Calculated properties

| formula | space group | system | functional | remark | result | measured |
|---|---|---|---|---|---|---|
| AlBAsSb | R3m | - | PET-OMat-S (machine-learned potential) | without LO-TO splitting | highest zone-center phonon frequency 670 cm-1 | - |
| Zn₂Mg₂Se₃Te | No. 6 | - | vdW-DF | - | hole mass (harmonic mean over directions) 0.324 m_e | - |
| Ag2YInTe4 | I-4 | - | SevenNet-l3i5 (machine-learned potential) | - | volume 36.4 Å³/atom | - |
| MoSeTe | - | 2D form, +4.5% in-plane biaxial strain | GGA-PBEsol | doubtful | density of states within about 0.2 eV of the Fermi level 0.292 states/eV per atom | - |
| Mo₂NbTi | No. 10 | - | GGA-PBEsol | - | density of states within about 0.2 eV of the Fermi level 1.135 states/eV per atom; mean Fermi velocity 3.896 10⁵ m/s | - |
| ZrTi2PdSi4 | Pm | +1.5% uniaxial strain along [010] | GGA-PBEsol | - | lattice constant a 4.943 Å; lattice constant b 3.725 Å; lattice constant c 6.727 Å; density 5.440 g/cm³; mean distance to the nearest neighbour 2.484 Å; shortest distance from Ti to its first shell of neighbours 2.515 Å | - |
| AlYLa₂O₆ | No. 148 | - | GGA-PBE | doubtful | mean electron effective mass 3.25 m_e | - |
| hcp Mo | - | under 6 GPa | vdW-DF-cx | - | density of states within about 0.2 eV of the Fermi level 1.244 states/eV per atom; mean Fermi velocity 5.364 10⁵ m/s | - |
| HfSiC2 | P63mc | -0.8% biaxial strain in the (0001) plane | GGA-PBE | - | lattice constant a 3.288 Å; lattice constant c 11.25 Å; density 7.267 g/cm³; mean distance to the nearest neighbour 1.975 Å; shortest distance from Si to its first shell of neighbours 1.905 Å; longest distance from Si to its first shell of neighbours 1.984 Å | - |
| C15 Al₂Sc | - | under 9 GPa | GGA-PBE | - | calculated band gap 0.00 eV | Al2Sc (C15 (Cu2Mg type), Fd-3m) at ambient pressure: band gap = 0 eV (a metal, no gap) |
| PdCoGe₂ | No. 31 | under uniaxial strain of -1.5% in the [100] direction | PET-MAD-S 1.6 (machine-learned potential) | - | volume 14.5 Å³/atom | - |
| Ni₄GeSi₃ | No. 146 | - | GGA-PBEsol | - | density 7.053 g/cm³; mean distance to the nearest neighbour 2.359 Å; lattice constant a 6.360 Å; lattice constant c 7.897 Å; mean distance from the Ni site to its 13 nearest neighbours 2.587 Å | - |
| PbZrO3 | P4mm | - | GGA-PBEsol | - | calculated smallest direct gap 2.585 eV | - |
| PdPt3 | R-3m | - | EAM (force field) | - | bulk modulus 273 GPa | - |
| InS | No. 225 | - | PBE+D3(BJ) | without LO-TO splitting | highest zone-center phonon frequency 132 cm-1 | InS (Pnnm): highest zone-centre phonon = 317.6 cm⁻¹ (single crystal, 300 K, Raman scattering) |
| Zn₃SSe₂ | No. 156 | - | GGA-PBEsol | - | static dielectric constant 10.0 | - |
| Ge₃Si₃N₈ | No. 6 | under uniaxial strain of +1.5% in the [100] direction | GGA-PBEsol | - | volume 11.5 Å³/atom | - |
| Hf₂ZrBa₃O₉ | No. 164 | - | r²SCAN | - | mean electron effective mass 0.51 m_e | - |
| In6As5Sb | P3m1 | - | PET-OMat-S (machine-learned potential) | - | shear modulus (Hill average) 23.41 GPa; Young's modulus (Hill average) 60.05 GPa; elastic constant C11 81.15 GPa; elastic constant C12 30.76 GPa; elastic constant C13 25.55 GPa; elastic constant C33 88.18 GPa | - |
| FeLiCs₂F₆ | No. 164 | - | PBE+U | without LO-TO splitting | highest zone-center phonon frequency 537 cm-1 | - |
| SnNaSb | No. 129 | - | WC | - | volume 32.5 Å³/atom | - |
| cubic PbCsF₃ | No. 221 | - | GGA-PBE | - | calculated band gap 2.95 eV | - |
| ZrHfO₄ | No. 7 | ε_biax = -1% in the (100) plane | LDA | - | energy relative to the unstrained cell 3.001 meV/atom; mean in-plane stress, positive in tension -4.058 GPa | - |
| YSi₂TaO₈ | No. 119 | - | LAK | doubtful: it includes the strain energy of another functional's geometry | formation energy -3.27 eV/atom | - |
| Sn₂LaKO₆ | No. 25 | - | r²SCAN | - | lowest optical phonon at the zone centre (negative if imaginary) 59.21 cm⁻¹ | - |
| TiCoNiAl | P4mm | - | GGA-PBE | - | formation energy -0.52 eV/atom | - |
| SnPt2Se6 | P-3m1 | -0.8% uniaxial strain along [1-100] | PBE+D3(BJ) | - | density of states within about 0.2 eV of the Fermi level 0.163 states/eV per atom; energy relative to the unstrained cell 0.411 meV/atom; uniaxial stress, positive in tension -0.789 GPa | - |
| PtRu₃ | No. 221 | - | PET-OMat-S (machine-learned potential) | - | volume 14.2 Å³/atom | - |
| Pb₂Ge₃Si₃ | No. 8 | same cell size and shape as Sn₂Ge₃Si₃ | GGA-PBE | doubtful | density of states within about 0.2 eV of the Fermi level 0.046 states/eV per atom | - |
| Nb₂NaKO₆ | No. 160 | - | SevenNet-0 (machine-learned potential) | without LO-TO splitting | highest zone-center phonon frequency 879 cm-1 | - |
| Zr₅Hf₃N₈ | No. 187 | under uniaxial strain of +1.5% in the [0001] direction | r²SCAN | - | mean transverse strain -0.278 % | - |
| PtWSe₄ | No. 156 | - | GFN1-xTB (tight binding) | - | density of states within about 0.2 eV of the Fermi level 0.401 states/eV per atom | - |